Simulation summary

According to DFT-r2SCAN, La3RuPd (space group P-1) has a states at the Fermi level per eV per atom of its element (La 5d) of 0.86, a states at the Fermi level per eV per atom of its element (La 4f) of 0.074, a states at the Fermi level per eV per atom of its element (Ru 4d) of 0.30 and a states at the Fermi level per eV per atom of its element (Pd 4d) of 0.11.
At the DFT-r2SCAN level, PbY2CdO6 (space group R3, no. 146) shows an electrons per atom (filled shells, Pb 6s) of 1.0, a band centre from the valence band top (filled shells, Pb 6s) of -6.63 eV, an electrons per atom (filled shells, Pb 6p) of 0.9, a band centre from the valence band top (filled shells, Pb 6p) of -2.89 eV, an electrons per atom (filled shells, Y 4d) of 1.2 and a band centre from the valence band top (filled shells, Y 4d) of -2.20 eV.
At the DFT-r2SCAN level, CrFe2 (space group I4/mmm, no. 139) shows an electrons per atom (filled shells, Cr 3d) of 5.2, a band centre from the Fermi level (filled shells, Cr 3d) of -2.43 eV, an electrons per atom (filled shells, Fe 3d) of 6.7 and a band centre from the Fermi level (filled shells, Fe 3d) of -3.05 eV.
At the r2SCAN + SOC level, ordered Hf0.5Ti0.5O2 (space group P-1, no. 2) shows a valence spin splitting of 0.00 meV, a valence spin splitting coefficient α of 0.00 eV Å, a conduction spin splitting of 0.00 meV and a conduction spin splitting coefficient α of 0.00 eV Å.
At the DFT-r2SCAN level, Zr4CSb2As (space group P-3m1, no. 164) shows a states at the Fermi level of 0.49 per eV per atom.
At the r2SCAN+rVV10 shifted to the HSE06 gap level, PSe (space group C2/m, no. 12) shows a refractive index at 589 nm (at 24° from c) of 2.62, a refractive index at 589 nm (at 34° from a) of 3.21 and a refractive index at 589 nm (along b) of 3.49.
At the DFT-r2SCAN level, NbIrCuGa (space group F-43m) shows a calculated least direct gap of 1.10 eV and a calculated band gap with spin-orbit coupling of 0.32 eV.
At the r2SCAN + SOC level, CaSbO2Cl (space group Cmcm) shows a valence spin splitting of 0.00 meV, a valence spin splitting coefficient α of 0.00 eV Å, a conduction spin splitting of 0.00 meV and a conduction spin splitting coefficient α of 0.00 eV Å.
According to DFT-r2SCAN, La2FePdN (space group P4/mmm, no. 123) has a largest spin moment within a sphere of 2.15 μB.
At the r2SCAN+rVV10 level, CsTlBr3 (space group R-3, no. 148) shows a hole mass (in the ab plane) of 0.62 m_e and a hole mass (along c) of 0.77 m_e.
At the r2SCAN+rVV10 level, C9H10N2O4 (space group P-1) shows an electrons per atom (filled shells, C 2p) of 2.7, a band centre from the valence band top (filled shells, C 2p) of -5.16 eV, an electrons per atom (filled shells, H 1s) of 0.7, a band centre from the valence band top (filled shells, H 1s) of -5.83 eV, an electrons per atom (filled shells, O 2p) of 4.5 and a band centre from the valence band top (filled shells, O 2p) of -4.11 eV.
At the DFT-r2SCAN level, Ca2YZn3 (space group P4/mmm, no. 123) shows an electrons per atom (filled shells, Y 4d) of 2.7, a band centre from the Fermi level (filled shells, Y 4d) of -1.68 eV, an electrons per atom (filled shells, Zn 3d) of 10 and a band centre from the Fermi level (filled shells, Zn 3d) of -7.18 eV.
According to DFT-r2SCAN, Sc3PtC (space group Pm-3m, no. 221) has a mean Bader basin volume (Sc) of 11.0 Å³, a mean Bader basin volume (Pt) of 37.6 Å³ and a mean Bader basin volume (C) of 16.2 Å³.
According to DFT-r2SCAN, Ba2Pd4BiAs3 (space group P-4m2) has a permittivity at 633 nm (ε1) of -5.5 and a permittivity at 633 nm (ε2) of 7.1.
According to DFT-r2SCAN, CoRuGaSi (space group F-43m) has a volume of 12.0 Å³ per atom.
According to DFT-r2SCAN, Sc4Ir2In5 (space group P2/m, no. 10) has a resistivity times mean free path along worst axis of 26.6 ×10⁻¹⁶ Ω m².
At the DFT-r2SCAN level, La4Rh3 (space group R-3m, no. 166) shows a volume of 25.8 Å³ per atom. In the lab, La4Rh3 (I-43d) shows a volume of 25.70 Å³/atom (diffraction).
According to DFT-r2SCAN, MgHf5N6 (space group C2/m, no. 12) has a unscreened plasma energy of free electrons of 6.05 eV, a least unscreened plasma energy over polarisations of 5.06 eV, a lowest plasmon of 2.98 eV, a width of clear window above plasmon of 0.12 eV, a plasmonic quality −ε1/ε2 at 633 nm of 2.7 and a sunlight absorbed by an opaque piece of 26 %.
At the r2SCAN+rVV10 level, Rb2LuScS4 (space group P-3m1, no. 164) shows an electrons per atom (filled shells, Rb 4p) of 6.0, a band centre from the valence band top (filled shells, Rb 4p) of -10.50 eV, an electrons per atom (filled shells, Lu 5d) of 1.9, an electrons per atom (filled shells, Lu 4f) of 14, a band centre from the valence band top (filled shells, Lu 4f) of -3.51 eV and an electrons per atom (filled shells, Sc 3d) of 1.5.
According to DFT-r2SCAN, PrHoS3 (space group Cmcm, no. 63) has an energy of formation of -2.41 eV per atom.
At the DFT-r2SCAN level, SrZn2Al2 (space group I4/mmm, no. 139) shows a mean Bader basin volume (Sr) of 18.9 Å³, a mean Bader basin volume (Zn) of 24.5 Å³ and a mean Bader basin volume (Al) of 16.9 Å³.
According to r2SCAN+rVV10, LiTlO (space group Pmmn) has a hole density of states mass of 3.7 m_e, an effective density of valence states at 300 K of 1.8e+20 per cm³ and a distance to the next valence band of 0.00 eV.
At the DFT-r2SCAN level, the 193Ir Mössbauer spectrum of Zr6IrAu (space group I4/mmm, no. 139) shows an isomer shift against Ir metal (Ir) of 1.90 mm/s.
According to r2SCAN+rVV10, Fr2NbNiS4 (space group Fddd, no. 70) has a nearest neighbours (Ni–S) of 2.27 Å, a nearest neighbours (Nb–S) of 2.29 Å and a nearest neighbours (Fr–S) of 3.63 Å.